DFT results

formula & symmetry & case & measured & method & remark & result \\
\hline
Ca2Sc3GaTe8 & Pm & - & - & optB88-vdW & doubtful: it includes the strain energy of another functional's geometry & formation energy from the elements -1.07 eV per atom \\
ordered Zn$_{0.75}$Hg$_{0.25}$S$_{0.5}$Se$_{0.5}$ & No. 160 & - & - & r2SCAN meta-GGA & - & hole eff. mass (directional harmonic avg.) 0.310 m_0 \\
Ti$_2$AgCuAl$_2$ & No. 187 & - & - & optB88-vdW & - & mean density of states in a window of roughly ±0.2 eV centred on E$_F$ 0.997 states/eV per atom \\
CaCl2-type GeO2 & Pnnm & at 4.5 GPa & GeO2 (rutile-type, P42/mnm) at ambient pressure: highest zone-centre phonon = 873 cm⁻¹ (300 K, micro-Raman spectroscopy) & DFT-LDA & without LO-TO splitting & highest optical phonon frequency at Γ 860 1/cm \\
BeHg$_3$S$_4$ & No. 121 & - & - & PET-OMAD-S (machine-learned potential) & - & c$_{44}$ 31.07 GPa; ν$_H$ 0.345; longitudinal sound velocity v$_l$ (polycrystalline) 3.701 km/s; polycrystalline shear wave velocity 1.801 km/s; θ$_D$^el 215.7 K \\
cubic BaPbO$_3$ & - & - & BaPbO3 (C2/m): volume = 15.47 Å³/atom (diffraction) & r2SCAN meta-GGA & - & volume per atom 15.8 Å^3/atom \\
ordered KLiSe$_{0.5}$Te$_{0.5}$ & No. 99 & - & - & HSE06 hybrid DFT & - & theoretical electronic band gap 3.24 eV \\
Ba$_2$HfPtO$_6$ & No. 225 & - & - & DFT (PBEsol) & - & volume per atom 13.5 Å^3/atom \\
Cs3As2Cl9 & P-3m1 & - & - & MACE-MPA-0+D3(BJ) (machine-learned potential) & - & volume per atom 30.8 Å^3/atom \\
TaS$_2$F & No. 74 & - & - & SevenNet-0 (machine-learned potential) & - & volume per atom 23.7 Å^3/atom \\
Sb2GaN2As & P3m1 & on the lattice of In2GaN2As & - & r2SCAN meta-GGA & - & mean nearest-neighbor separation 2.148 Å; avg. 1NN shell distance (Sb site) 2.193 Å \\
ordered Cd$_{0.25}$Hg$_{0.25}$Zn$_{0.5}$Se$_{0.75}$Te$_{0.25}$ & No. 1 & - & - & DFT (PBEsol) & - & hole eff. mass (directional harmonic avg.) 0.088 m_0; G$_{VRH}$ 20.11 GPa; E$_{Hill}$ 53.71 GPa; maximum zone-centre vibrational frequency of the computational cell 213.4 1/cm; ΔH$_{mix}$ relative to Cd$_2$Zn$_2$Se$_3$Te (C2) and Hg$_2$Zn$_2$Se$_3$Te (C2) 0.380 meV atom⁻¹; ν$_H$ 0.335 \\
MoRu$_2$RhAl$_2$ & No. 99 & - & - & PET-OMat-S (machine-learned potential) & without LO-TO splitting & highest optical phonon frequency at Γ 337 1/cm \\
Ca2BiI & R-3m & - & - & r2SCAN meta-GGA & - & average electron effective mass 0.41 m_0 \\
Nb$_4$Ni & No. 12 & on the lattice of Nb4Pd & - & r2SCAN meta-GGA & without LO-TO splitting & highest optical phonon frequency at Γ 210 1/cm \\
SnS$_2$ & No. 166 & - & - & r²SCAN+D3(BJ) & - & volume per atom 23.0 Å^3/atom \\